DFT results

ZrS2, sheet, two layers, turned 180°, S over Zr by PBE+D3(BJ) → lattice constant a 3.638 Å, mean distance to the nearest neighbour 2.557 Å, height between the outermost atoms 8.735 Å, spacing of the two layers' centres 5.817 Å
MoSSe, sheet, two layers, turned 180°, S over a hollow by PBE+D3(BJ) → lattice constant a 3.216 Å, mean distance to the nearest neighbour 2.446 Å, height between the outermost atoms 9.496 Å, spacing of the two layers' centres 6.254 Å
GaS, sheet, two layers, parallel, S over Ga by PBE+D3(BJ) → lattice constant a 3.606 Å, mean distance to the nearest neighbour 2.356 Å, height between the outermost atoms 12.39 Å, spacing of the two layers' centres 7.727 Å
MoTe2, sheet, two layers, parallel, Te over a hollow by rev-vdW-DF2 → lattice constant a 3.534 Å, mean distance to the nearest neighbour 2.730 Å, height between the outermost atoms 10.69 Å, spacing of the two layers' centres 7.063 Å
rock-salt hafnium(III) nitride by DFT-PBE → lattice constant a 4.534 Å, density 13.71 g/cm³, mean distance to the nearest neighbour 2.267 Å, mean distance from Hf to its 6 nearest neighbours 2.267 Å [lab value: a = 4.51 Å (cubic, powder), density = 13.8 g/cm³ (cubic, 298 K)]
Li2AgBi (F-43m) by DFT (r2SCAN) → lattice constant a 6.781 Å, density 7.046 g/cm³, mean distance to the nearest neighbour 2.936 Å, mean distance from Bi to its 8 nearest neighbours 2.936 Å [lab value: a = 6.736 Å (diffraction)]
cubic aluminium antimonide by DFT-PBE → lattice constant a 6.232 Å, density 4.082 g/cm³, mean distance to the nearest neighbour 2.698 Å, mean distance from Sb to its 4 nearest neighbours 2.698 Å [lab value: a = 6.13 Å (zincblende, 293 K), density = 4.218 g/cm³ (sphalerite)]
PtSSe, sheet, bilayer, parallel stacking, S over S by PBE+D3(BJ) → lattice constant a 3.644 Å, mean distance to the nearest neighbour 2.448 Å, height between the outermost atoms 7.412 Å, spacing of the two layers' centres 4.858 Å
NbNI, sheet by PBE+D3(BJ) → lattice constant a 3.353 Å, mean distance to the nearest neighbour 2.351 Å, height between the outermost atoms 8.221 Å
yttrium orthoscandate (YScO$_3$) (P6$_3$/mmc) by DFT-PBE → lattice constant a 3.582 Å, lattice constant c 12.39 Å, density 4.388 g/cm³, mean distance to the nearest neighbour 2.119 Å, mean distance from Y to its 6 nearest neighbours 2.306 Å [lab value: YScO3 (perovskite, Pnma): density = 4.931 g/cm³ (from unit-cell volume)]
ZnCdO2 (Cm) by DFT-PBE → lattice constant a 12.59 Å, lattice constant b 3.452 Å, lattice constant c 6.066 Å, density 5.977 g/cm³, mean distance to the nearest neighbour 2.057 Å, β of the conventional cell 117.8 °
VNbO4 (I-4m2) by DFT-PBEsol → lattice constant a 3.857 Å, lattice constant c 9.642 Å, density 4.812 g/cm³, mean distance to the nearest neighbour 1.969 Å, mean distance from Nb to its 6 nearest neighbours 1.980 Å